| Formula | Space group | Method | Result | measured |
|---|---|---|---|---|
| Eu | Im-3m | LDA | lattice constant a 4.108 Å | - |
| Ti2SnC MAX phase | - | r2SCAN0 | lattice constant a 3.133 Å; lattice constant c 13.730 Å | a = 3.163, c = 13.675 Å |
| defect chalcopyrite ZnGa2Se4 | I-4 | rVV10 | lattice constant a 5.620 Å; lattice constant c 11.105 Å | a = 5.496, c = 10.99 Å (thiogallate) |
| KEuPSe4 | P21/m | HSE06+D3 | lattice constant a 6.731 Å; lattice constant b 6.897 Å; lattice constant c 8.727 Å; cell angle β 108.09 degrees | a = 6.847, b = 6.952, c = 9.044 Å (crystal structure refinement, on the paper's own axes) |
| Hf2InC MAX phase | - | r2SCAN+D4 | lattice constant a 3.309 Å; lattice constant c 14.754 Å | a = 3.31 Å (powder, X-ray diffraction) |
| Co2FeGa | Fm-3m | HSE06 | lattice constant a 5.786 Å | a = 5.737 Å |
| Pd(IO3)2 | Pbca | PBE+D3 | lattice constant a 5.780 Å; lattice constant b 6.066 Å; lattice constant c 15.239 Å | a = 5.839, b = 6.037, c = 15.071 Å (293 K, diffraction, on the paper's own axes) |
| Si-wadeite (K2Si4O9) | - | AM05 | lattice constant a 6.652 Å; lattice constant c 9.587 Å | a = 6.612, c = 9.51 Å (diffraction) |
| KB3O5 | P21/c | vdW-DF3-opt2 | lattice constant a 9.233 Å; lattice constant b 6.654 Å; lattice constant c 21.039 Å; cell angle β 94.71 degrees | - |
| CuSO4·5H2O | P-1 | BEEF-vdW | lattice constant a 6.085 Å; lattice constant b 6.141 Å; lattice constant c 11.197 Å; cell angle α 78.90 degrees; cell angle β 82.09 degrees; cell angle γ 73.84 degrees | a = 5.968, b = 6.096, c = 10.637 Å (single crystal, 100 K, single-crystal X-ray diffraction, on the paper's own axes) |
| NaCl-type YbSe | - | r2SCAN+D4 | lattice constant a 5.799 Å | a = 5.932 Å (NaCl type, 298 K) |
| BaZnF4 | Cmc21 | PBEsol | lattice constant a 4.171 Å; lattice constant b 14.568 Å; lattice constant c 5.824 Å | a = 4.197, b = 14.551, c = 5.842 Å (200 K, diffraction, on the paper's own axes) |